Calculated properties

Task: estimate the r²SCAN result for Ni3RhSi8 (space group Pm-3m).
Answer: bulk elastic modulus 171 GPa

Q: What does SevenNet-l3i5 (machine-learned potential) give for rhombohedral ZnAuNiY (space group No. 160)?
A: The bulk elastic modulus is 92 GPa.

Task: estimate the GGA-PBEsol result for Mg2C3 (space group C2/m).
Answer: bulk elastic modulus 115 GPa
In the lab, it shows a bulk modulus of 103 GPa (powder, X-ray diffraction in a diamond anvil cell).

Task: estimate the DFT-LDA result for hexagonal BeNaP (space group No. 187).
Answer: bulk elastic modulus 57 GPa

Task: estimate the PET-OMat-S (machine-learned potential) result for hexagonal Al2Pd4TiHf (space group No. 187).
Answer: bulk elastic modulus 147 GPa

Task: estimate the PET-OMAD-S+D3(BJ) (machine-learned potential) result for rhombohedral AlInZn3S6 (space group No. 160).
Answer: bulk elastic modulus 70 GPa

Task: estimate the GGA-PBEsol result for rhombohedral Bi3Al3K2CsH3 (space group No. 146).
Answer: bulk elastic modulus 24 GPa

Q: What does SevenNet-l3i5 (machine-learned potential) give for tetragonal Zn2Ba2OSe2F2 (space group No. 139)?
A: The bulk elastic modulus is 66 GPa.